DFT results

crystal; space group; case; theory; remark; electron affinity [eV]; experiment
monoclinic MoMg₃N₄; C2/m, no. 12; (110) face, 11.2 Å film; PBEsol; -; 2.78; -
Ba2HgAsSb; P21/m; (010) surface, 4.7 Å film; r²SCAN; -; 2.40; -
trigonal Sr₂CN₂F₂; P-3m1, no. 164; (11-20) face, 6.0 Å film; HISS; -; 0.91; -
tetragonal BiSrCs; P4/nmm, no. 129; (100) face, 11.4 Å film; SCAN+rVV10; -; 2.19; -
epsilon-indium monoselenide; P-6m2, no. 187; two-dimensional crystal, 3 layers; LDA; -; 4.95; InSe (layered, R3m): electron affinity 4.45 eV (few layers)
Si2GeSn; Fmm2; (100) surface, 12.1 Å film, hydrogen-capped; LDA; -; 3.73; -
monoclinic ThCaI₆; C2/m, no. 12; two-dimensional crystal, 2 layers; rVV10; -; 3.83; -
tetragonal Bi₂AlIn; I-42d, no. 122; (110) face, 7.0 Å film; sX-LDA; -; 4.41; -
trigonal Cr₂YO₆; P-31m, no. 162; (10-11) face, 12.7 Å film; HSE12s; -; 5.10; -
tetragonal TiSr₂O₃F₂; P4/nmm, no. 129; (100) face, 9.4 Å film; PBEsol; -; 2.84; -
RbNaPb2As2; P3m1; (11-20) surface, 6.4 Å film; HISS; -; 3.08; -
Bi₂STeI₂; -; two-dimensional crystal; r2SCAN+D4; doubtful; 4.65; -